Calculated properties

Crystal, Symmetry, System, Theory, Mean atomic volume [Å³/atom], lab value
Ge3Si5, P3m1, -0.5% biaxial strain in the (0001) plane, Tersoff (force field), 20.8, -
Cs2Tl2I3Cl3, R3m, -0.5% biaxial strain in the (0001) plane, PBEsol, 39.7, -
Cu2BiSb, P-6m2, -2% biaxial strain in the (0001) plane, BLYP, 22.4, -
SnZrSSe₃, "P3m1, #156", ε_biax = +2.4% in the (0001) plane, LDA, 24.2, -
Zn2SeTe, R3m, -, PET-OMat-S (machine-learned potential), 26.6, -
Ta₂SrNaO₆, "Cmmm, #65", ε_biax = -1% in the (001) plane, PBEsol, 12.3, -
LaYN2, P4/mmm, -, AM05, 16.5, -
CrMoSi₂, "P2₁, #4", ε_biax = -1.6% in the (001) plane, PBEsol, 12.8, -
chromium monosilicide, "F4̄3m, #216", -, PBE, 20.5, CrSi (P213): volume = 12.33 Å³/atom (diffraction)
WHf₂SiO₈, "I4̄m2, #119", -, LAK, 11.9, -
VTi₂HfO₈, "Cm, #8", ε_biax = +1.5% in the (001) plane, PBE, 12.9, -
Fe₂SbBr, "R3̄m, #166", -, PET-OMat-S (machine-learned potential), 20.3, -
CO2, C2, -, MACE-MPA-0 (machine-learned potential), 9.7, "CO2 (Pa-3): volume = 14.82 Å³/atom (150 K, diffraction)"
Ga₂TeSe, "P4₂/mcm, #132", -, PET-MAD-S 1.6 (machine-learned potential), 26.6, -
half-Heusler BiNiLu, "F4̄3m, #216", ε_biax = -0.5% in the (001) plane, MACE-MPA-0+D3(BJ) (machine-learned potential), 21.0, -
Sn₅S₃Se₇, "P3m1, #156", ε_biax = -3% in the (0001) plane, r2SCAN+D3(BJ), 24.3, -